DFT results

formula	symmetry	method	remark	bulk elastic modulus [GPa]	observed
skutterudite rhodium triarsenide	-	LDA	-	139	bulk modulus = 130 GPa (skutterudite)
antifluorite magnesium stannide	-	r2SCANh	-	48	bulk modulus = 41 GPa
alpha-molybdenum disilicide	-	rVV10	-	196	bulk modulus = 210 GPa
hexagonal LuMnO3 (lutetium manganite)	P6_3cm	LAK	-	180	-
hcp terbium	P6_3/mmc	revTPSS	-	41	bulk modulus = 38.7 GPa (CRC handbook value)
CrOCl	Pmmn	HSEsol	-	31	bulk modulus = 29 GPa (orthorhombic FeOCl-type layered ambient phase, single crystal, single-crystal x-ray diffraction in diamond anvil cell)
åkermanite (dicalcium magnesium disilicate)	-	r2SCAN	-	97	bulk modulus = 93.5 GPa (powder, synchrotron X-ray diffraction)
rhombohedral antimony	-	LAK, Reuss's bound, as under hydrostatic pressure	it relaxed far from the starting structure	7	bulk modulus = 38.3 GPa (298 K, isothermal)
cubic Sr (strontium)	Fm-3m	r2SCAN	-	12	bulk modulus = 12 GPa (fcc)
triclinic copper tungstate	-	r2SCAN+U, Reuss's bound, as under hydrostatic pressure	-	98	bulk modulus = 139 GPa (triclinic cuproscheelite, high-pressure powder x-ray diffraction)
triclinic NaCaB5O6(OH)6·5H2O	P-1	vdW-DF2	-	36	-
ZnO (zinc oxide)	-	rev-vdW-DF2	-	136	bulk modulus = 143 GPa (hexagonal, 293 K, polycrystal average from single-crystal data)
rock-salt europium sulfide	-	r2SCAN+D3	-	57	bulk modulus = 61 GPa (298 K)
β-K2SO4-type thallium selenate	-	r2SCAN	-	25	-
cubic FeCr2O4 (iron chromite)	Fd-3m	r2SCAN+U	-	193	bulk modulus = 203.7 GPa (298 K, adiabatic)
karrooite (magnesium dititanate)	Cmcm	vdW-DF2	-	152	bulk modulus = 158 GPa (karrooite, pseudobrookite type, disordered cations, isothermal, K' fixed at 4, high-pressure X-ray diffraction)
RTP (rubidium titanyl phosphate)	-	r2SCAN	-	90	-
α-WB	I41/amd	vdW-DF2	-	306	bulk modulus = 381 GPa (powder, radial X-ray diffraction in a diamond anvil cell to 36 GPa)
CsCl-type LaAg	Pm-3m	vdW-DF2	-	45	bulk modulus = 48.9 GPa (270 K, from measured elastic constants)
rutile manganese(II) fluoride	-	PET-OMat, Reuss's bound at 300 K, on a structure that the potential relaxed and DFT didn't	-	78	bulk modulus = 88.8 GPa (rutile, 300 K, adiabatic, Hill average of single-crystal constants, pulse ultrasonic)
α-manganese(II,III) oxide	-	vdW-DF3-opt2	-	132	bulk modulus = 137.4 GPa
Bi12SiO20	I23	optB88-vdW	-	62	bulk modulus = 63 GPa (powder, synchrotron X-ray diffraction under pressure)
CsCl-type TiFe	-	RPBE	-	181	-
cubic ThO2 (thorium dioxide)	Fm-3m	HSE06	-	204	bulk modulus = 193 GPa (fluorite, single crystal, from stiffness constants)
cyanospinel potassium tetracyanozincate	-	r2SCAN+rVV10	-	21	-
hcp magnesium	-	r2SCAN	-	40	bulk modulus = 35.6 GPa (polycrystal)
tetragonal rutile tin dioxide	-	r2SCANh	-	218	bulk modulus = 218 GPa (rutile, K' fixed at 7)
AlTi4N3 MAX phase	-	r2SCANh	-	221	bulk modulus = 185 GPa (sound velocities)
tetragonal LaNiO2	P4/mmm	revPBE	-	137	-
monoclinic CaSi2O5	-	RPBE	-	151	bulk modulus = 178.2 GPa (titanite structure, A2/a, isothermal, high-pressure phase, K' fixed at 4, high-pressure X-ray diffraction)
cubic Fe3Al (triiron aluminide)	Fm-3m	rVV10	-	178	bulk modulus = 144 GPa (single crystal, single-crystal elastic constants)
hexagonal WB4 (tungsten tetraboride)	P6_3/mmc	HSE06+D3	-	331	WB4 (hexagonal hP10, P63/mmc): bulk modulus = 262.5 GPa (single crystal, 295 K, single-crystal X-ray diffraction under pressure to 54 GPa)